Computed values

PBEsol gives inverse spinel ferroferric oxide (remark: doubtful: the average over energy may be far from the value at the Fermi level itself, and can even change the other way) a spin polarization around the Fermi energy of -74.36 %.
LDA (VWN) gives fluorite-type cobalt disilicide (space group Fm-3m) a near-Fermi-level density of states (DOS, window half-width ≈ 0.2 eV) of 0.339 states/eV per atom and a mean Fermi velocity ⟨vF⟩ of 7.546 10⁵ m/s.
revTPSS predicts that FeCoPt (space group I4mm) (constrained to the FeCoNi lattice) has a net spin moment of 1.48 μB/atom.
PBEsol gives InAlPSb (space group P3m1) (under biaxial strain of +1.5% in the (11-20) plane) a unit-cell edge length a of 4.285 Å, a lattice parameter c of 7.072 Å, a theoretical density of 4.404 g/cm^3, an average nearest-neighbor distance ⟨dNN⟩ of 2.507 Å, a shortest bond length from Sb to its first coordination sphere of 2.647 Å and a maximum distance from Sb to its first-shell neighbors of 2.847 Å.
PBE gives PdAuPb4 (space group I422) a cell volume per atom of 25.6 Å³ per atom.
PBEsol predicts that Cs2LiScCl6 (space group Fm-3m) (at 4 GPa) has a unit-cell edge length a of 9.763 Å, a theoretical density of 3.786 g/cm^3, an average nearest-neighbor distance ⟨dNN⟩ of 2.640 Å and a ⟨d⟩ from the Sc site to its 6 NNs of 2.435 Å.
PBEsol predicts that CoNiSi₄ (space group P4/mmm) (under biaxial strain of -1.5% in the (001) plane) has a cell volume per atom of 12.5 Å³ per atom.
LDA predicts that K₅Sr₂P₃ (space group Fmmm) has a cell volume per atom of 31.0 Å³ per atom.
MACE-MPA-0 (machine-learned potential) predicts that LiGaO2 (space group P63/mmc) has an E_form of -1.91 eV per atom.
MACE-MPA-0 (machine-learned potential) predicts that NbMo₃C₂N₂ (space group P3m1) (remark: without LO-TO splitting) has a highest Γ-point phonon frequency of 644 cm-1.
PBE+U gives Gd2ZnSb2 (space group Ibam) a net spin moment of 0.00 μB/atom.
r²SCAN predicts that Zr3GeO8 (space group Pmmm) has a directionally averaged hole effective mass (harmonic mean) of 1.045 m_0.
PBEsol gives MnFe2NiGe2 (space group P3m1) a cell volume per atom of 11.8 Å³ per atom.
PBE gives PbSiC2 (space group P63mc) a lowest optical phonon frequency at Γ (imaginary shown as negative) of 52.14 cm-1.
PBE gives lanthanum copper oxyselenide (space group P4/nmm) (under biaxial strain of -2% in the (001) plane) a unit-cell edge length a of 3.993 Å, a lattice parameter c of 9.055 Å, a theoretical density of 6.842 g/cm^3, an average nearest-neighbor distance ⟨dNN⟩ of 2.443 Å, a shortest bond length from Se to its first coordination sphere of 2.519 Å and a maximum distance from Se to its first-shell neighbors of 2.519 Å. Experiment gives unstrained LaCuOSe (P4/nmm) a = 4.067, c = 8.797 Å (powder, X-ray diffraction).
PBE+D3(BJ) gives LiBaGaF6 (space group P312) a theoretical E_gap of 6.12 eV.
LDA gives chalcopyrite lithium indium selenide (space group I-42d) an electron effective mass m* of 0.20 m_0.
PBEsol gives zinc-blende gallium antimonide a theoretical density of 5.580 g/cm^3, an average nearest-neighbor distance ⟨dNN⟩ of 2.645 Å, a unit-cell edge length a of 6.108 Å and a ⟨d⟩ from the Sb site to its 4 NNs of 2.645 Å. In experiments on it, the density is 5.619 g/cm³ (sphalerite) and a = 6.096 Å (zincblende, 300 K).
r²SCAN gives GaAl₃As₄ (space group Cm) ([001], [010] shear strain component = +3%) an average nearest-neighbor distance ⟨dNN⟩ of 2.446 Å, a shortest bond length from As to its first coordination sphere of 2.444 Å and a maximum distance from As to its first-shell neighbors of 2.471 Å.
PBEsol predicts that HfZrO4 (space group Pc) (+1.5% uniaxial strain along [001]) has a maximum distance from Hf to its first-shell neighbors of 2.241 Å and an average lateral strain of -0.337 %.
PBEsol gives Co₃Ni₄Sn₄ (space group P3m1) a near-Fermi-level density of states (DOS, window half-width ≈ 0.4 eV) of 0.969 states/eV per atom, a spin polarization around the Fermi energy of -2.38 % and a largest single-site spin moment (m_max) of 0.410 μB.
PBE gives HfGeSi2O8 (space group I-4m2) a directionally averaged hole effective mass (harmonic mean) of 1.931 m_0.
PBE gives K₂TaNbO₆ (space group P4/mmm) (uniaxial strain ε = +1.2% along [001]) a lowest optical phonon frequency at Γ (imaginary shown as negative) of -229.3 cm-1.
SevenNet-l3i5 (machine-learned potential) gives HgZnS2 (space group Cm) (+0.75% biaxial strain in the (010) plane) a cell volume per atom of 23.7 Å³ per atom.
LDA gives GeSi₇C₇Sn (space group P3m1) (uniaxial strain ε = -0.5% along [0001]) a cell volume per atom of 11.8 Å³ per atom.
PBE predicts that InGaPSb (space group Pm) (under biaxial strain of +1.5% in the (001) plane) has a unit-cell edge length a of 7.194 Å, a b-axis lattice constant of 4.334 Å, a lattice parameter c of 7.367 Å, a theoretical density of 4.876 g/cm^3, an average nearest-neighbor distance ⟨dNN⟩ of 2.553 Å and a shortest bond length from Ga to its first coordination sphere of 2.432 Å.
PBE predicts that NaScHf₂O₆ (space group I-42m) (8 GPa) has a directionally averaged hole effective mass (harmonic mean) of 1.222 m_0.
HSE06@PBE gives AlBPSb (space group R3m) (constrained to the GaBPSb lattice) a theoretical E_gap of 1.36 eV.
PET-MAD-S 1.6 (machine-learned potential) predicts that Cd₃Cu₅ (space group Pmm2) has a lowest optical phonon frequency at Γ (imaginary shown as negative) of 52.14 cm-1.
PBEsol predicts that TiMoPt₃Co₃ (space group P-4m2) has a theoretical density of 14.33 g/cm^3, an average nearest-neighbor distance ⟨dNN⟩ of 2.607 Å, a unit-cell edge length a of 3.737 Å, a lattice parameter c of 7.518 Å and a ⟨d⟩ from the Pt site to its 12 NNs of 2.653 Å.
LDA gives CdIn₂SiO₆ (space group I4/m) (remark: doubtful: the gap is so narrow that the bands may be inverted) a directionally averaged hole effective mass (harmonic mean) of 1.181 m_0.
PBEsol gives lead(II) sulfide (space group Fm-3m) (constrained to the PbSe lattice) a polycrystalline longitudinal sound velocity of 3.256 km/s, a transverse elastic wave velocity in the polycrystal of 1.969 km/s and a Debye characteristic temperature from elastic data of 212.7 K. Experimentally, unstrained PbS (NaCl type, Fm-3m) has a longitudinal speed of sound of 3460 m/s and a transverse speed of sound of 1910 m/s. Experimentally, unstrained PbS (cubic, Fm-3m) has a Debye temperature of 227 K (single crystal).